Formula	Space group	Case	experiment	Theory	Result
niobium tin carbide MAX phase	P6_3/mmc, #194	-	-	Eliashberg theory (on r²SCAN's linear response, with PBEsol's spin-orbit correction)	product of λ and the phonons' mean square energy in r2SCAN, with any correction for spin-orbit coupling 533 meV²; logarithmic mean energy of the phonons that couple 22.6 meV
rhombohedral lanthanum aluminium oxide	-	temperature: 300	thermal conductivity = 11.5 W/(m K) (295 K, dc heated bar)	DFT-PBEsol	lattice thermal conductivity along c at 300 K by the Boltzmann equation in PBEsol 9.07 W/(m K)
BaFNaTe	P4/nmm, #129	start: r²SCAN	-	GW (G0W0@r²SCAN)	theoretical band gap 4.48 eV
MgTe3Zn2(101)	Cc, #9	-	-	r²SCAN+rVV10	surface energy 0.44 J/m²
MgP2	Pna2_1, #33	-	-	r²SCAN+rVV10	lattice thermal conductivity along a at 300 K by the Boltzmann equation in r2SCAN 10.13 W/(m K); lattice thermal conductivity along b at 300 K by the Boltzmann equation in r2SCAN 10.80 W/(m K); lattice thermal conductivity along c at 300 K by the Boltzmann equation in r2SCAN 13.48 W/(m K); free path beyond which half of the heat is carried at 300 K by the Boltzmann equation in r2SCAN 128.6 nm; mean lattice thermal conductivity with one isotope of each element at 300 K by the Boltzmann equation in r2SCAN 11.58 W/(m K); share of the heat-carrying phonons' scattering that is by four-phonon collisions at 300 K by the Boltzmann equation in r2SCAN 8.1 %
BiCuOTe (bismuth copper oxytelluride)	P4/nmm, #129	-	-	DFT (r2SCAN)	bulk modulus 75 GPa
CdGaSSb(100)	Pmn2_1, #31	-	-	DFT (r2SCAN)	ionization potential 5.31 eV
In3Y4	R-3, #148	-	-	DFT (r2SCAN)	net magnetic moment 0.00 μB per atom